Computed values

r²SCAN predicts that Hg4SSe2Te in Pmm2 (remark: without LO-TO splitting) has a highest optical phonon frequency at Γ of 221 cm^-1. GGA-PBEsol predicts that TaZrC2 in R3m has a D_calc of 10.22 g/cm3, a ⟨dNN⟩ of 2.242 angstrom, an a of 3.166 angstrom, a c lattice constant of 16.63 angstrom and an avg. NN distance at the Zr site (6 neighbors) of 2.361 angstrom. MACE-MPA-0 (machine-learned potential) gives Ca₂Cu₂AsSb in P-6m2, hexagonal (+1.2% biaxial strain in the (10-10) plane) a volume of 22.4 Å³/atom. GGA-PBEsol gives Na2PdH6 in Fm-3m a calculated band-gap energy of 2.71 eV. r²SCAN gives HfRhP in P-62m, hexagonal (remark: doubtful) a basal-plane resistivity due to electron-phonon scattering at room temperature of 235.6 μΩ·cm, a ρph(300 K) along c of 178.0 μΩ·cm, an e-ph coupling constant of 0.765 and an electron MFP at room temperature of 2.015 nm. GGA-PBEsol predicts that Hf₃C₂P in P-3m1, trigonal has a lowest zone-centre optic mode frequency (negative when imaginary) of 104.1 cm^-1. LDA predicts that CaY2SbN in P4/mmm has a N(E) within ~0.2 eV of EF of 0.645 states/eV per atom. r²SCAN predicts that MgZnSSe in Pmm2 (-1% biaxial strain in the (001) plane) has a volume of 22.5 Å³/atom. r²SCAN gives ZrF₄ in Fdd2, orthorhombic a volume of 14.7 Å³/atom. As measured, ZrF4 (P42/m) has a volume of 12.04 Å³/atom (293 K, diffraction). r²SCAN predicts that In₃Al₂P₂Bi₃ in R3m, rhombohedral (on the lattice of In3Al2P2Sb3) has a N(E) within ~0.2 eV of EF of 0.062 states/eV per atom. GGA-PBEsol gives RaCaSe₂ in R-3m, rhombohedral (remark: without LO-TO splitting) a highest optical phonon frequency at Γ of 199 cm^-1. PET-OMat-S (machine-learned potential) gives SnC₆Si in P3m1, trigonal (remark: without LO-TO splitting) a highest optical phonon frequency at Γ of 1155 cm^-1.